AgFeSe2 (I-42d), on the lattice of AgFeS2 by AM05 → total magnetic moment per atom 0.00 Bohr magnetons per atom
Tl3OI (Pm-3m) by GGA-PBEsol (remark: doubtful) → wavenumber of the lowest-lying optical phonon at the Brillouin zone centre (negative if imaginary) -265.4 1/cm
ZnZrHfMg (P4mm) by GGA-PBEsol → formation energy from the elements -0.10 eV per atom
rock-salt GaTe (Fm-3m) by LDA → density of states within about 0.4 eV of the Fermi energy 0.357 states/eV per atom
Zn<sub>2</sub>BaGe<sub>2</sub> (I4/mmm) by LDA → volume per atom 20.2 A^3/atom
MoV<sub>4</sub> (R-3m), at 4 GPa by HSE06 → density of states within about 0.2 eV of the Fermi energy 0.982 states/eV per atom
chalcopyrite InAgTe<sub>2</sub> by r²SCAN → polycrystalline shear modulus in the Voigt-Reuss-Hill approximation 14.31 GPa, Hill Young's modulus E<sub>H</sub> 38.73 GPa, elastic stiffness constant C<sub>11</sub> 56.52 GPa, elastic stiffness constant C<sub>12</sub> 38.91 GPa, elastic stiffness constant C<sub>13</sub> 37.98 GPa
Ti<sub>2</sub>Ca<sub>3</sub>O<sub>7</sub> (I4/mmm) by r²SCAN → formation energy from the elements -3.41 eV per atom [experiment: Ti2Ca3O7 (Cmc21): formation enthalpy -3950.5 kJ/mol (298 K)]
Ti2N2O (I4/mmm), on the lattice of Hf2N2O by M06-2X → theoretical E<sub>g</sub> 4.65 eV
HfTiSi2O8 (C222), -2.25% uniaxial strain along [010], other dimensions held by PET-MAD-S 1.6+D3(BJ) (machine-learned potential) → strain energy per atom 5.397 meV/atom, tension-positive uniaxial stress -7.334 GPa
BeO (P6<sub>3</sub>/m) by PET-OMAD-S (machine-learned potential) → volume per atom 8.1 A^3/atom [experiment: BeO (P63mc): volume 6.90 Å³/atom (diffraction)]
HfZnO<sub>3</sub> (R3c) by GGA-PBEsol → static relative permittivity 30.0